DFT results

- SrMg₂Zn₂ [I4/mmm, #139]: r²SCAN resistivity at 300 K 10.4 μΩ cm
- SrPd₉Bi₂P₃ [P6₃/mmc, #194]: r²SCAN net magnetic moment 0.00 μB per atom
- Ga2Si2O7 [P-1]: r²SCAN static dielectric constant 8.0
- BaSrSn₂P₂ [P4mm, #99]: PBEsol with the coupling to phonons Sommerfeld coefficient γ 6.99 mJ/(mol K²)
- SbSeBr [Pnma]: rev-vdW-DF2 calculated band gap 1.22 eV [experiment: band gap = 1.84 eV (SbSI type)]
- SrCaSn [Pnma, #62]: r2SCAN+rVV10 net magnetic moment 0.00 μB per atom
- SnBrCl [Pnma, #62]: r2SCAN+rVV10 with independent particles and HSE06's gap, at long wavelengths long-wave birefringence by independent particles 0.097, long-wave refractive index by independent particles 2.34
- Rb₆HgTe₄ [P6₃mc, #186]: r2SCAN+rVV10, an upper bound depth of the polar well 23.7 meV per atom, barrier to reversing the polarisation 23.7 meV per atom
- SrLuTcH₆ [P3m1, #156]: r²SCAN formation energy -0.52 eV per atom
- CClOF₃ [Cm, #8]: HSE calculated band gap 5.22 eV
- xenotime-type LuPO₄: HSE formation energy -3.14 eV per atom [experiment: formation enthalpy = -1956 kJ/mol (powder, 298.15 K, oxide-melt solution calorimetry)]
- Ti₃Ru₂CuSb₃ [Imm2, #44], temperature: 300: Boltzmann equation in PET-MAD (on a structure that the potential relaxed and DFT didn't) free path beyond which half of the heat is carried at 300 K by the Boltzmann equation in a learned potential 59.2 nm
- wurtzite-derived ZnTiN₂: r²SCAN density-of-states mass of the electrons 1.66 mₑ, electron mass in the lightest direction 1.02 mₑ, electron mass in the heaviest direction 1.34 mₑ, electrons' distance to the next band at their edge 0.31 eV, density-of-states mass of the holes 5.82 mₑ, hole mass in the lightest direction 0.72 mₑ
- CsSnBr₂Cl [P2₁/c, #14]: r2SCAN+rVV10 volume 36.3 Å³ per atom
- GaB₂F₇ [Cm, #8]: r2SCAN+rVV10 volume 13.6 Å³ per atom
- TiRhP [Pnma, #62]: GGA-PBEsol volume 13.4 Å³ per atom